PBE run on epsilon-FeSi (P213), under uniaxial strain of +1.6% in the [001] direction finished: min. optical phonon freq. at Γ (imag. as negative) = 202.6 cm⁻¹
PBEsol run on FeF2 (iron fluoride) (P42/mnm) (remark: doubtful: the cells may differ in a second way, such as a distortion that only some of them made, so their differences needn't come from the stated change) finished: min. optical phonon freq. at Γ (imag. as negative) = 42.52 cm⁻¹
PBE run on intermetallic Mo3Al (Fm-3m) finished: min. optical phonon freq. at Γ (imag. as negative) = 167.1 cm⁻¹
r2SCAN run on ilmenite-type MgSiO3, (0001) in-plane biaxial strain of +3%, no out-of-plane cell relaxation finished: min. optical phonon freq. at Γ (imag. as negative) = 263.4 cm⁻¹
PBE run on intermetallic PtNiCu2 (C2/m), P = 1.5 GPa finished: min. optical phonon freq. at Γ (imag. as negative) = 107.8 cm⁻¹
MACE-MPA-0 (machine-learned potential) run on NbZrO4 (niobium zirconium oxide) (P-4m2) finished: min. optical phonon freq. at Γ (imag. as negative) = 39.61 cm⁻¹
PBE+rVV10L run on cubic perovskite ZrPbO3 finished: min. optical phonon freq. at Γ (imag. as negative) = -123.8 cm⁻¹
PBEsol run on Pb2TiZrO6 (I4mm) finished: min. optical phonon freq. at Γ (imag. as negative) = -25.75 cm⁻¹, one-third of the trace of the high-frequency dielectric tensor = 6.876, static refractive index n(0) averaged over directions = 2.622, Δn (ne − no) = -0.062; vs lab value: PbZr0.5Ti0.5O3 (alloy, P4mm): refractive index = 2.54 (film, ellipsometry at 633 nm); PbZr0.5Ti0.5O3 (perovskite, P4mm): electronic permittivity = 5.64 (film, spectroscopic ellipsometry)
PET-OMat-S (machine-learned potential) run on intermetallic Pd3Ag3Sn2 (Pmm2) finished: min. optical phonon freq. at Γ (imag. as negative) = 51.57 cm⁻¹
GFN1-xTB (tight binding) run on GeSi11 (R3) finished: min. optical phonon freq. at Γ (imag. as negative) = 83.56 cm⁻¹
PBE run on intermetallic VMnCoAl (F-43m), fixed NbMnCoAl cell finished: min. optical phonon freq. at Γ (imag. as negative) = 168.7 cm⁻¹
PBE run on fluorite MgF2 (Fm-3m) finished: min. optical phonon freq. at Γ (imag. as negative) = 234.4 cm⁻¹, one-third of the trace of the high-frequency dielectric tensor = 2.097, static refractive index n(0) averaged over directions = 1.448, Δn (ne − no) = 0.000; vs lab value: MgF2 (P42/mnm): refractive index = 1.38 (at 500 nm), size of the birefringence = 0.012 (single crystal, green light, optically positive); MgF2 (rutile, P42/mnm): electronic permittivity = 1.9
PBEsol run on sulvanite-type TaCu3Se4 finished: min. optical phonon freq. at Γ (imag. as negative) = 74.38 cm⁻¹, one-third of the trace of the high-frequency dielectric tensor = 7.520, static refractive index n(0) averaged over directions = 2.742, Δn (ne − no) = 0.000
r2SCAN run on In2GaAlSe6 (P-6m2) finished: min. optical phonon freq. at Γ (imag. as negative) = -116.3 cm⁻¹
PBEsol run on TiMoAlC (titanium molybdenum aluminum carbide) (P-3m1), P = 6 GPa finished: min. optical phonon freq. at Γ (imag. as negative) = 99.96 cm⁻¹
PBE run on LaAlO3 (lanthanum aluminum oxide) (I4/mcm) finished: min. optical phonon freq. at Γ (imag. as negative) = -41.49 cm⁻¹